DFT results

Ba<sub>2</sub>Si<sub>3</sub>O<sub>8</sub> [C2/m] by MACE-MPA-0 (machine-learned potential) (remark: without LO-TO splitting) => highest zone-center phonon 1012 cm-1
Hf<sub>2</sub>CrPt [P4/mmm] by DFT (PBEsol) => volume 16.7 Å³/atom
CaAl<sub>2</sub>Po<sub>4</sub> [I422] by PET-MAD-S 1.6 (machine-learned potential) => formation energy -0.64 eV/atom
SrMgAl<sub>3</sub> [I-4m2] by hybrid DFT (HSE06) => calculated band gap 0.00 eV
PtS<sub>2</sub> [R-3m], 4 GPa by HSE06+D3 => lattice constant a 3.473 Å, lattice constant c 17.13 Å, density 7.217 g/cm³, mean distance to the nearest neighbour 2.354 Å, shortest distance from Pt to its first shell of neighbours 2.354 Å, longest distance from Pt to its first shell of neighbours 2.354 Å [observed: PtS2 (P-3m1) at ambient pressure: density 7.66 g/cm³ (298 K)]
KNaMnCl<sub>6</sub> [P312] by DFT (r2SCAN) => density 2.155 g/cm³, mean distance to the nearest neighbour 2.432 Å, lattice constant a 6.712 Å, mean distance from the Na site to its 6 nearest neighbours 2.755 Å
Mn<sub>2</sub>Fe<sub>5</sub>Pd<sub>3</sub> [P2/m] by DFT (PBEsol) (remark: doubtful) => formation energy 0.06 eV/atom
KCl by DFT (PBEsol) => volume 30.5 Å³/atom [observed: volume 30.94 Å³/atom (diffraction)]
TiVSTe<sub>3</sub> [P3m1], using the TiTaSTe<sub>3</sub> cell parameters by rVV10 => mean distance to the nearest neighbour 2.660 Å, mean distance from the V site to its 3 nearest neighbours 2.390 Å
HgSe [P3<sub>2</sub>21], +2.4% strain along the [1-100] axis, no transverse cell relaxation by hybrid DFT (HSE06) (remark: doubtful: two programs disagree under PBEsol) => electron effective mass 0.52 m_e [observed: unstrained HgSe (sphalerite, F-43m): electron mass 0.029 m_e]
Zn4S2SeTe [Pm], -2.4% biaxial strain in the (001) plane by HISS => calculated band gap 1.95 eV
TiMo<sub>2</sub>NiSi<sub>4</sub> [Pm] by DFT (PBEsol) => mean distance from the Mo site to its first shell of neighbours 2.783 Å
C7H6N4Te [P-1] by optB88-vdW (remark: doubtful) => hole mass (harmonic mean over directions) 2.755 m_e
BaTiRuO6 [P-31m] by DFT (PBEsol) => volume 14.6 Å³/atom
C<sub>6</sub>H<sub>5</sub>N<sub>3</sub>OS [P2<sub>1</sub>] by rVV10 => lowest optical phonon at the zone centre (negative if imaginary) 46.88 cm⁻¹
Ag<sub>3</sub>PO<sub>4</sub> [P-43m] by hybrid DFT (HSE06) (remark: doubtful: it includes the strain energy of another functional's geometry) => formation energy -1.19 eV/atom [observed: Ag3PO4 (P-43n): formation enthalpy -1.302 eV/atom (298 K)]
WOs<sub>2</sub>Ni [P4/mmm], using the WFe<sub>2</sub>Ni cell parameters by DFT (PBEsol) => mean distance to the nearest neighbour 2.519 Å, mean distance from the Os site to its 12 nearest neighbours 2.530 Å
YPd<sub>5</sub>Al<sub>4</sub> [P4/mmm], using the ScPd<sub>5</sub>Al<sub>4</sub> cell parameters by DFT (r2SCAN) => shear modulus (Hill average) 55.44 GPa, Young's modulus (Hill average) 150.4 GPa, elastic constant C11 202.5 GPa, elastic constant C12 155.8 GPa, elastic constant C13 152.8 GPa, elastic constant C33 250.1 GPa
Ag2POF5 [Imm2], on the lattice of Ag2AsOF5 by AM05 => electron effective mass 0.58 m_e
Fe<sub>8</sub>Ag [I4/mmm], NM calculation by DFT (r2SCAN) => calculated band gap 0.00 eV
Rb2SrCdBi2 [P-4m2] by hybrid DFT (HSE06) => electron effective mass 0.08 m_e
PbSnO<sub>3</sub> [R-3], using the CaSnO<sub>3</sub> cell parameters by AM05 => shear modulus (Hill average) 23.92 GPa, Young's modulus (Hill average) 63.99 GPa, elastic constant C11 250.3 GPa, elastic constant C12 164.0 GPa, elastic constant C13 64.52 GPa
CaYZn<sub>2</sub>Ga<sub>4</sub> [Amm2] by MS0 (remark: doubtful: it includes the strain energy of another functional's geometry) => formation energy -0.46 eV/atom
Mo<sub>3</sub>GeSi<sub>5</sub> [I4mm] by optPBE-vdW => volume 14.1 Å³/atom
C<sub>6</sub>H<sub>12</sub>N<sub>2</sub>S<sub>4</sub> [P-1], 4 GPa by rVV10 => volume 9.2 Å³/atom
Sr3V2O8 [C2], +1.6% biaxial strain in the (001) plane by SOGGA11 (remark: doubtful) => electron effective mass 2.59 m_e
Sc<sub>3</sub>Tl [Pm-3m] by DFT (PBEsol) => lowest optical phonon at the zone centre (negative if imaginary) 120.9 cm⁻¹
YPb2 [I41/amd] by DFT (PBEsol) => lowest optical phonon at the zone centre (negative if imaginary) 19.92 cm⁻¹
Au2ZnSiSe4 [Pmn21], -3% uniaxial strain along [001], other dimensions held by DFT (r2SCAN) => mean distance to the nearest neighbour 2.355 Å, shortest distance from Zn to its first shell of neighbours 2.430 Å, longest distance from Zn to its first shell of neighbours 2.867 Å
MnCoPtAl [F-43m], biaxially strained by -0.5% in the (110) plane by SevenNet-l3i5 (machine-learned potential) => energy relative to the unstrained cell 0.440 meV/atom, mean in-plane stress, positive in tension -1.058 GPa
Dy<sub>3</sub>V<sub>13</sub>C<sub>2</sub> [P6/mmm] by DFT (PBE) => lattice constant a 5.428 Å, lattice constant c 10.82 Å
CuAg<sub>3</sub> [Pm-3m] by DFT (r2SCAN) => density 10.08 g/cm³, mean distance to the nearest neighbour 2.825 Å, lattice constant a 3.995 Å, mean distance from the Ag site to its 12 nearest neighbours 2.825 Å